r²SCAN gives the lithium manganese nickel oxide Li<sub>4</sub>MnNi<sub>3</sub>O<sub>8</sub> in R-3m a highest spin moment of any atom of 2.860 μ_B.
HSE06@PBE predicts that Ge<sub>2</sub>O<sub>3</sub> in Cmcm has a calculated smallest direct gap of 3.446 eV.
PBE predicts that the barium lead fluoride BaPbF<sub>4</sub> in R-3m (in the unit cell of SrPbF<sub>4</sub>) has a lowest optical phonon frequency at Γ (imaginary shown as negative) of 54.20 1/cm.
HSE03 gives the silver chromium selenide AgCrSe<sub>2</sub> in R3m (magnetic ordering: ferromagnetic) a net magnetic moment μ of 0.75 μB/atom. As measured, AgCrSe2 (hexagonal delafossite-type, polar R3m) has a saturation moment per atom of 0.7 μB (single crystal, in a saturating field, pulsed-field magnetization).
PBE+D3 gives trigonal Se in P3221 (at 4 GPa) a calculated smallest direct gap of 0.220 eV. In experiments on Se (P3221) at ambient pressure, the smallest direct gap is 1.95 eV (at an unstated temperature).
PBEsol gives TiMo2SnS8 in C2/m a lowest optical phonon frequency at Γ (imaginary shown as negative) of -48.15 1/cm.
PET-MAD-S 1.6+D3(BJ) (machine-learned potential) gives In<sub>2</sub>PAs in P-4m2 (remark: without LO-TO splitting) an ω<sub>max</sub>(Γ) of 299 1/cm.
r²SCAN gives BaCr4O8 in R-3 a net magnetic moment μ of 0.77 μB/atom.
r²SCAN predicts that SnGeS<sub>3</sub>Se in Ima2 (under biaxial strain of +3% in the (001) plane) has a strain energy E<sub>s</sub> of 12.03 meV atom⁻¹ and an average in-plane stress (σ<sub>xx</sub> + σ<sub>yy</sub>)/2 (tensile > 0) of 2.823 GPa.
PET-OMAD-S (machine-learned potential) predicts that CdHgSTe in R3m (under biaxial strain of -1.5% in the (0001) plane) (remark: without LO-TO splitting) has an ω<sub>max</sub>(Γ) of 258 1/cm.
PBE predicts that a two-dimensional (2D) nanosheet of tin oxide SnO has an electron affinity of 2.31 eV.
PBE predicts that the hafnium titanium oxide HfTiO<sub>4</sub> in I-4m2 (under biaxial strain of -2.4% in the (001) plane) has a lowest optical phonon frequency at Γ (imaginary shown as negative) of 65.34 1/cm.
PBEsol gives MnNbO<sub>2</sub>S<sub>2</sub> in Pm (at p = 8 GPa) a net magnetic moment μ of 0.47 μB/atom.
PET-OMat-S (machine-learned potential) predicts that the niobium vanadium oxide NbVO<sub>4</sub> in Cmmm has an atomic volume of 11.6 Å³/atom.
r²SCAN predicts that the titanium vanadium nitride TiVN<sub>2</sub> in Pmm2 has a maximum first-shell bond length around vanadium of 2.099 angstrom.
PET-OMAD-S (machine-learned potential) gives normal spinel MgGa<sub>2</sub>O<sub>4</sub> (under biaxial strain of -1% in the (001) plane) a strain energy E<sub>s</sub> of 1.395 meV atom⁻¹ and an average in-plane stress (σ<sub>xx</sub> + σ<sub>yy</sub>)/2 (tensile > 0) of -2.070 GPa.
PBE predicts that alpha-NaOH (uniaxial [100] strain of -1.5%) has an atomic volume of 11.3 Å³/atom. Measurements on unstrained NaOH (P21/m) find a volume of 10.98 Å³/atom (diffraction).
PBE predicts that the calcium lanthanum ruthenium oxide CaLaRu<sub>2</sub>O<sub>6</sub> in Fm-3m (in the unit cell of BaLaRu<sub>2</sub>O<sub>6</sub>) has a net magnetic moment μ of 0.34 μB/atom.
PBE gives Ba2SnTiO6 in P4/mmm (+1.6% biaxial strain in the (001) plane) a strain energy E<sub>s</sub> of 5.916 meV atom⁻¹ and an average in-plane stress (σ<sub>xx</sub> + σ<sub>yy</sub>)/2 (tensile > 0) of 4.309 GPa.
rSCAN predicts that the Ga-Al compound GaAl in R-3m (under biaxial strain of -2% in the (0001) plane) (remark: doubtful: the k-mesh, or the interpolation on it, may be too coarse) has an atomic volume of 16.9 Å³/atom.
PBE+U predicts that the lithium platinum chromium fluoride LiPtCrF<sub>6</sub> in P-31c has a formation enthalpy of -2.37 eV atom⁻¹.
PBE predicts that the tungsten sulfide WS<sub>2</sub> in Fd-3m has a VRH Poisson's ratio of 0.235, a longitudinal wave speed c<sub>L</sub> in a polycrystal of 4.332 km s⁻¹, a v<sub>t</sub> (polycrystal) of 2.550 km s⁻¹ and a θ<sub>D</sub> from elastic constants of 322.5 K. In experiments on WS2 (2M (monoclinic, 1T' layers), C2/m), the Debye temperature is 213.4 K (powder, calorimetric, heat capacity).
HSE06 gives HfSiO<sub>4</sub> in F-43m a calculated smallest direct gap of 6.359 eV.
PBE gives the potassium tantalum niobium oxide K<sub>3</sub>Ta<sub>2</sub>NbO<sub>9</sub> in P-3m1 a formation enthalpy of -2.63 eV atom⁻¹.
PET-OMat-S (machine-learned potential) predicts that the zirconium cobalt nickel silicide Zr<sub>3</sub>CoNi<sub>4</sub>Si<sub>4</sub> in Pm has a formation enthalpy of -0.74 eV atom⁻¹.
PBE gives cubic CsPbCl<sub>3</sub> (under biaxial strain of -0.8% in the (001) plane) (remark: without LO-TO splitting) an ω<sub>max</sub>(Γ) of 134 1/cm.
WC predicts that K2BaGeO4 in I-4 has an atomic volume of 20.1 Å³/atom.
PBEsol predicts that W<sub>2</sub>TeO<sub>9</sub> in Cmmm (remark: doubtful) has a harmonic mean of the directional hole effective masses of 1.673 mₑ.
PBE predicts that SnSi<sub>3</sub>Ge<sub>4</sub> in P-43m (under biaxial strain of +1% in the (001) plane) (remark: doubtful: the gap is so narrow that the bands may be crossed or inverted) has a calculated smallest direct gap of 0.135 eV.
PBE gives the lead iron niobium oxide Pb<sub>2</sub>FeNbO<sub>6</sub> in P4/mmm (under biaxial strain of -1% in the (100) plane) a c of 8.121 angstrom, a D<sub>calc</sub> of 8.502 g/cc, a nearest-neighbor distance averaged over all atoms of 2.119 angstrom, a minimum first-shell distance around Pb of 2.657 angstrom, a maximum first-shell bond length around lead of 3.039 angstrom and a (100) out-of-plane strain of 0.696 %. Experimentally, unstrained PbNb0.5Fe0.5O3 (alloy, rhombohedral perovskite, R3m) has a density of 8.47 g/cm³ (ceramic, 298 K, X-ray density, X-ray diffraction).
r²SCAN predicts that Ge<sub>4</sub>SSe<sub>2</sub>Te in Pm (biaxially strained by +2% in the (001) plane, cell otherwise fixed) has an effective mass of electrons of 0.25 mₑ.
PBEsol gives Pd2Ni2SiGe3 in Pm (+2% biaxial strain in the (001) plane) an electronic density of states near the Fermi level (within about 0.2 eV) of 0.306 states/eV per atom, a strain energy E<sub>s</sub> of 6.294 meV atom⁻¹ and an average in-plane stress (σ<sub>xx</sub> + σ<sub>yy</sub>)/2 (tensile > 0) of 3.577 GPa.